r2SCAN gives SmMn6Sn6 (P6/mmm) (remark: 4f moments left out; the magnetic order is undecided) a magnetic moment of 1.64 Bohr magnetons per atom. When SmMn6Sn6 (Immm) is measured, the saturation moment per atom is 1 μB (2 K, magnetization isotherms).

r2SCAN+U predicts that SrV3O8 (C2/m) has an enthalpy of formation of -2.63 eV/atom.

r2SCAN+rVV10 predicts that strontium metaniobate (Pm-3) has an atomic volume of 13.7 Å³/atom. Experimentally, SrNb2O6 (P21/c) has a volume of 13.18 Å³/atom (diffraction).

r2SCAN+rVV10 predicts that rhombohedral manganese bismuth selenide has a ρ of 7.08 g/cm3, an energy above the convex hull of competing phases of 15 meV atom⁻¹ and a cohesive energy per atom of 3.32 eV/atom.

HSE06 gives CaInBr3 (Cmcm) a computed band gap of 3.76 eV.

r2SCAN+rVV10 predicts that Cs2Li2HfSe4 (C222) has an atomic volume of 31.0 Å³/atom.

r2SCAN gives byströmite (magnesium antimonate) an enthalpy of formation of -1.95 eV/atom. As measured, MgSb2O6 (P42/mnm) has a formation enthalpy of -1733 kJ/mol (at 298 K, from the Gibbs energy and entropy).

r2SCAN gives Zr4Al3(11-22) (P6/mmm) a work function Φ of 3.68 eV.

r2SCAN predicts that SrPdCu (Pnma) has an elastic shear modulus of 25 GPa and a Young's modulus of 66 GPa.

r2SCAN predicts that Y3Cu2Ga (Cmcm) has an enthalpy of formation of -0.38 eV/atom.

r2SCAN predicts that Ti6ZnSb(321) (Pm-3) has an E_surf of 1.74 J m-2.

r2SCAN+rVV10 predicts that BiIn7Se20 (Cm) has a ρ of 5.46 g/cm3, an energy above the convex hull of competing phases of 76 meV atom⁻¹ and a cohesive energy per atom of 3.07 eV/atom.

the study of a defect (r2SCAN+rVV10, against HSE06's band edges) gives interstitial S in Cu2InGaTe2Se2 (C2) a defect formation energy (DFE) with E_F at the center of the band gap, under defect-favoring growth conditions of 1.77 eV and a midgap interstitial formation energy E_form relative to the elemental phase of 1.06 eV.

r2SCAN predicts that CoAl4(010) (Cmmm) (spin-unpolarized) has an E_surf of 1.30 J m-2.

r2SCAN+rVV10 gives Al4Se3 (Pnnm) an atomic volume of 21.7 Å³/atom.

derived from a search for surface states (r2SCAN+rVV10) predicts that BaLaCuTe3 (Pnma) (remark: may differ on a face or cut of like energy) has a surface band gap as a percentage of the bulk gap at the semi-local level of 63 %.

r2SCAN predicts that Ga2Si2O7 (C2/m) has an enthalpy of formation of -2.54 eV/atom.

HSE06 gives MgCr2Se4 (Fd-3m) a computed band gap of 1.59 eV.

r2SCAN gives the (100) surface of rock-salt TiN (Fm-3m) a hydrogen adsorption energy calculated with the r²SCAN functional of 0.25 eV, an OH adsorption energy (r2SCAN) of -0.917 eV and a r2SCAN adsorption energy of H relative to that of OH of 1.17 eV.

r2SCAN predicts that Pd9GaSn2 (I4mm) has a compression modulus of 169 GPa.

r2SCAN predicts that Nb7P4 (C2/m) has an enthalpy of formation of -0.97 eV/atom.

r2SCAN predicts that the (210) surface of Ba3InO (Pm-3m) has an E_surf of 0.51 J m-2.

r2SCAN gives ScV3O9(101) (C2/c) an E_surf of 0.84 J m-2.

r2SCAN gives HfRh2Au (P4/mmm) an atomic volume of 15.8 Å³/atom.

r2SCAN gives VFe (Pm-3m) a site magnetic moment (max.) of 2.46 μ_B, a saturation magnetization of 0.37 T and an absolute DOS spin polarization at E_F of 33 %. When VFe (Pm-3m) is measured, the ordered moment is 0.91 μB (for Fe, ordered alloy, average Fe moment) and the net moment is 0.41 μB/atom (roughly).

r2SCAN+rVV10 gives defect chalcopyrite HgIn2Te4 a ρ of 6.35 g/cm3, an energy above the convex hull of competing phases of -16 meV atom⁻¹ and a cohesive energy per atom of 2.67 eV/atom. Experiment gives HgIn2Te4 (I-4) a density of 6.3 g/cm³ (defect chalcopyrite (uncertain)).

r2SCAN+rVV10 gives AuIn5Se8 (P-42m) an atomic volume of 28.0 Å³/atom.

r2SCAN gives Sc4GaS2 (Cmcm) an enthalpy of formation of -1.45 eV/atom.

r2SCAN predicts that Fe5Co4Ge(201) (C2/m) has a work function Φ of 4.28 eV.

r2SCAN gives La3GaSi3 (Imm2) a ρ of 5.52 g/cm3, an energy above the convex hull of competing phases of 7 meV atom⁻¹, a cohesive energy per atom of 4.89 eV/atom and a N(E_F) of 0.46 per eV per atom.

QSGW with the vertex gives cubic spinel zinc indate a bandgap E_g (QSGW + vertex) of 4.17 eV and a minimum direct band gap from QSGW with vertex corrections of 4.20 eV.

r2SCAN predicts that KBa2Bi3O9 (P-3m1) has an elastic shear modulus of 72 GPa and a Young's modulus of 181 GPa.